First-principles data

Zn3HgW2O8 in P1, -2.4% uniaxial strain along [001] by hybrid DFT (HSE06) → computed min. direct gap 1.961 eV
tetragonal KAuSe2 in P4/mbm, No. 127, (100) biaxial strain, ε = -3% by r2SCAN+D3(BJ) → lowest ω_opt(Γ) (< 0 if imaginary) 26.06 cm⁻¹
tetragonal SrAgBi in I41md, No. 109, at p = 4 GPa by DFT (PBEsol) → lowest ω_opt(Γ) (< 0 if imaginary) 14.75 cm⁻¹
trigonal Hf2ZrS4Se2 in P3m1, No. 156 by rVV10 → conduction-band effective mass 0.59 m0
AlGaSe2 in Cm by PET-OMat-S+D3(BJ) (machine-learned potential) → bulk modulus K 25 GPa
monoclinic La2InSbTe6 in Cm, No. 8 by DFT-LDA → volume per atom 34.9 Å3/atom
tetragonal SrC2 in I4/mmm by DFT-LDA → computed VBM–CBM gap 1.27 eV
orthorhombic ordered InP0.4As0.6 in Imm2, No. 44 by PET-OMat-S+D3(BJ) (machine-learned potential) (remark: without LO-TO splitting) → highest optical phonon frequency at Γ 318 cm⁻¹
tetragonal ZrNbBi in I4/mmm, No. 139 by r2SCAN+SOC → formation enthalpy -0.24 eV/atom
monoclinic Rb2TlInO4 in P2/m, No. 10 by DFT (PBEsol) → static k value 12.9
alpha-CO in P213, at 1.5 GPa by r2SCAN+D3(BJ) (remark: without LO-TO splitting) → highest optical phonon frequency at Γ 2195 cm⁻¹ [measured: CO (P213) at ambient pressure: highest zone-centre phonon = 2139 cm⁻¹ (Raman scattering)]
monoclinic CdGeAsSb in Cc, No. 9, (100) biaxial strain, ε = +1% by DFT (PBEsol) (remark: without LO-TO splitting) → highest optical phonon frequency at Γ 244 cm⁻¹
tetragonal LiCu2BiS4 in I-42m, No. 121 by hybrid DFT (HSE06) (remark: doubtful) → computed VBM–CBM gap 0.25 eV
cubic LiBeSb in F-43m, No. 216 by r2SCAN+D3(BJ) → volume per atom 17.9 Å3/atom [measured: LiBeSb (P63mc): volume = 16.78 Å³/atom (diffraction)]
Sr3Sc2O6 in I4/mmm by rigid-ion Morse (force field) (remark: without LO-TO splitting) → highest optical phonon frequency at Γ 750 cm⁻¹
orthorhombic ordered Hf0.5Ti0.5GeO4 in Cmmm, No. 65 by DFT-LDA → formation enthalpy -2.81 eV/atom
orthorhombic ordered In0.2Ga0.8As0.4Sb0.6 in Imm2, No. 44, (001) biaxial strain, ε = +2% by DFT (PBEsol) → volume per atom 27.7 Å3/atom
K2TlTaSe4 in I-42m by TASK → computed min. direct gap 3.116 eV
WO2Cl2 in Pmc21, -3% biaxial strain in the (100) plane by hybrid DFT (HSE06) → computed VBM–CBM gap 2.53 eV [measured: unstrained WO2Cl2 (Cc): band gap = 2.8 eV (UV-vis diffuse reflectance)]
orthorhombic Ga5NP4 in Imm2, No. 44 by PET-MAD-S 1.6 (machine-learned potential) → bulk modulus K 92 GPa
triclinic NICl in P-1, No. 2 by r2SCAN+D3(BJ) → lattice parameter along the a axis 4.217 Å, length of lattice vector b 6.646 Å, lattice constant c 7.320 Å, ρ_calc 3.087 g/cm3, average nearest-neighbour interatomic distance 2.077 Å, mean separation ⟨d⟩ between iodine and its 2 closest neighbors 2.570 Å
brownmillerite-type Sr2In2O5, ε_[100] = -1.6%, uniaxial by DFT (r2SCAN) → strain energy per atom 1.304 meV atom⁻¹, stress along the uniaxial loading direction (positive for tension) -1.677 GPa
ZrPtS3Te in P3m1 by rVV10 → bulk modulus K 41 GPa
trigonal IrCu2Al3 in P-3m1, No. 164 by DFT (r2SCAN) → formation enthalpy -0.53 eV/atom
trigonal ScCu2GaO4 in P-3m1, No. 164, at p = 12 GPa by hybrid DFT (HSE06) → computed VBM–CBM gap 2.87 eV
cubic NiAgIn in F-43m, No. 216 by optB88-vdW → formation enthalpy 0.21 eV/atom
BaVNiAs2 in I-4m2, on the lattice of BaVNiP2 by DFT (PBEsol) (remark: without LO-TO splitting) → highest optical phonon frequency at Γ 346 cm⁻¹
TaPd6Sn in P4/mmm by WC → density of states within about 0.2 eV of the Fermi energy 0.474 states/eV per atom
orthorhombic Sc3HfZr2Ru6 in Immm, No. 71 by PET-OMat-S (machine-learned potential) → shear sound speed (polycrystalline) 2.878 km/s, Θ_D (elastic) 373.3 K
trigonal MgCeCo2P2 in P-3m1, No. 164 by SevenNet-l3i5 (machine-learned potential) → bulk modulus K 131 GPa
cubic Ba2SrSO6 in Fm-3m, No. 225 by DFT (PBEsol) (remark: doubtful) → directionally averaged hole effective mass (harmonic mean) 2.093 m0
monoclinic AuGaSTe in Cc, No. 9 by hybrid DFT (HSE06) → conduction-band effective mass 0.34 m0